Computed values

## CsCl-type BeRh
PET-OMAD-S (machine-learned potential) results
bulk modulus B: 208 GPa

## tetragonal In in I4/mmm, tetragonal, +0.5% isotropic strain within the (001) plane
r2SCAN results
ρλ figure of merit for basal-plane transport: 6.739 10⁻¹⁶ Ω m²
ρ$_{0}$ × λ (∥ c): 7.802 10⁻¹⁶ Ω m²

## Heusler HfPd2Al in Fm-3m
PBEsol results
bulk modulus B: 174 GPa

## B3 ZnO, +3% isotropic strain within the (111) plane
PBEsol results
E$_{strain}$: 15.52 meV per atom
average in-plane stress (σ$_{xx}$ + σ$_{yy}$)/2 (tensile > 0): 7.080 GPa

## trigonal Ti$_{2}$PtAl in P3m1, trigonal, constrained to the Ti$_{2}$CuAl lattice
r2SCAN results
ρ$_{0}$ × λ (∥ c): 59.94 10⁻¹⁶ Ω m²

## hcp Ag
CHGNet 0.3.0 (machine-learned potential) results
volume per atom: 18.0 Å3/atom
experiment: volume 17.81 Å³/atom (diffraction)

## Ga2SbP in P-4m2
PET-OMAD-S (machine-learned potential) results
transverse wave speed c$_{T}$ in a polycrystalline solid: 2.597 km/s
Debye temperature from elastic wave velocities: 298.0 K

## tetragonal TiTaGe$_{2}$ in P4/mmm, tetragonal
RPBE results
electronic density of states near the Fermi level (within about 0.2 eV): 0.585 states/eV per atom
mean magnitude of the group velocity on the Fermi surface: 4.145 10⁵ m/s